Simulation summary

When monoclinic HfO$_{4}$Zn$_{2}$ in C2/m, #12 is calculated with r²SCAN, the bandgap (r2SCAN, SOC not included) is 3.32 eV.

We ran r²SCAN on monoclinic CsGa$_{2}$O$_{16}$P$_{5}$ in Pc, #7 and found that its bandgap (r2SCAN, SOC not included) is 5.53 eV.

When ReGaGe in I4mm is calculated with r²SCAN, the bandgap (r2SCAN, SOC not included) is 0.09 eV.

When BaSrZn2O2Se2 in P3m1 is calculated with r²SCAN, the bandgap (r2SCAN, SOC not included) is 2.59 eV.

When K2Hf(PO4)2 in P-3 is calculated with r²SCAN, the bandgap (r2SCAN, SOC not included) is 5.76 eV.

When SrGa2Te4 in I4/m is calculated with r²SCAN, the bandgap (r2SCAN, SOC not included) is 0.71 eV. Experimentally, SrGa2Te4 (I4/mcm) has a band gap of 0.93 eV (powder, 295 K, diffuse reflectance).

When trigonal InO$_{3}$Si in P$\bar{3}$1m, #162 is calculated with r²SCAN, the bandgap (r2SCAN, SOC not included) is 3.56 eV.

When Si clathrate V is calculated with r²SCAN, the bandgap (r2SCAN, SOC not included) is 1.50 eV. When Si (diamond-type) is measured, the band gap is 1.1 eV (indirect).

We ran r²SCAN on rhombohedral BrCaTeTl in R3m, #160 and found that its bandgap (r2SCAN, SOC not included) is 2.53 eV.

We ran r²SCAN on In2Ga4O9 in P-3c1 and found that its bandgap (r2SCAN, SOC not included) is 2.70 eV.

We ran r²SCAN on rhombohedral In$_{2}$MgN$_{2}$ in R$\bar{3}$m, #166 and found that its bandgap (r2SCAN, SOC not included) is 0.58 eV.

We ran r²SCAN on NaHg2O2I in P6222 and found that its bandgap (r2SCAN, SOC not included) is 1.86 eV.

When C15H15N3O2S in P-1 is calculated with r²SCAN, the bandgap (r2SCAN, SOC not included) is 2.58 eV.

When triclinic Cl$_{8}$H$_{2}$KNb in P$\bar{1}$, #2 is calculated with r²SCAN, the bandgap (r2SCAN, SOC not included) is 2.64 eV.

We ran r²SCAN on 2H-AgCoO$_{2}$ in P6$_{3}$/mmc, #194 and found that its bandgap (r2SCAN, SOC not included) is 1.11 eV.

We ran r²SCAN on triclinic C$_{4}$H$_{12}$BN in P$\bar{1}$, #2 and found that its bandgap (r2SCAN, SOC not included) is 5.92 eV.

When C14H14ClNO2S in P-1 is calculated with r²SCAN, the bandgap (r2SCAN, SOC not included) is 3.50 eV.

When orthorhombic C$_{16}$H$_{14}$O$_{6}$ in Pba2, #32 is calculated with r²SCAN, the bandgap (r2SCAN, SOC not included) is 2.71 eV.

When triclinic HgC$_{12}$N$_{6}$H$_{8}$Cl$_{2}$ in P$\bar{1}$, #2 is calculated with r²SCAN, the bandgap (r2SCAN, SOC not included) is 1.36 eV.

We ran r²SCAN on monoclinic C$_{14}$H$_{10}$CdN$_{2}$O$_{5}$ in P2/c, #13 and found that its bandgap (r2SCAN, SOC not included) is 1.89 eV.

When SrAl2Sb2 in R-3m is calculated with r²SCAN, the bandgap (r2SCAN, SOC not included) is 0.13 eV.

When Na3CuO2 in Ibam is calculated with r²SCAN, the bandgap (r2SCAN, SOC not included) is 1.56 eV.

When orthorhombic BeO$_{3}$Se in Pbca, #61 is calculated with r²SCAN, the bandgap (r2SCAN, SOC not included) is 5.09 eV.

When triclinic C$_{24}$H$_{18}$N$_{6}$O$_{2}$ in P$\bar{1}$, #2 is calculated with r²SCAN, the bandgap (r2SCAN, SOC not included) is 1.76 eV.

We ran r²SCAN on LiPb2Br4Cl in C2/m and found that its bandgap (r2SCAN, SOC not included) is 3.29 eV.

We ran r²SCAN on orthorhombic AuBaSSe$_{2}$Y in Cmcm, #63 and found that its bandgap (r2SCAN, SOC not included) is 1.53 eV.

We ran r²SCAN on monoclinic LaRb$_{2}$S$_{4}$Y in P2/m, #10 and found that its bandgap (r2SCAN, SOC not included) is 2.77 eV.

We ran r²SCAN on rhombohedral S$_{2}$Sn in R$\bar{3}$m, #166 and found that its bandgap (r2SCAN, SOC not included) is 1.70 eV. Experiment gives S2Sn (hexagonal, P-3m1) a band gap of 2.22 eV (300 K).

When triclinic Hf$_{2}$N$_{2}$O in P1, #1 is calculated with r²SCAN, the bandgap (r2SCAN, SOC not included) is 2.43 eV.

When monoclinic I$_{2}$O$_{2}$Pb$_{2}$Zn in C2/m, #12 is calculated with r²SCAN, the bandgap (r2SCAN, SOC not included) is 2.61 eV.

We ran r²SCAN on triclinic Bi$_{6}$O$_{20}$P$_{4}$Pb in P$\bar{1}$, #2 and found that its bandgap (r2SCAN, SOC not included) is 3.94 eV.

When InGaN2 in Pmc21 is calculated with r²SCAN, the bandgap (r2SCAN, SOC not included) is 0.85 eV. When In0.5Ga0.5N (alloy, wurtzite, P63mc) is measured, the band gap is 1.75 eV (film, 295 K, optical absorption).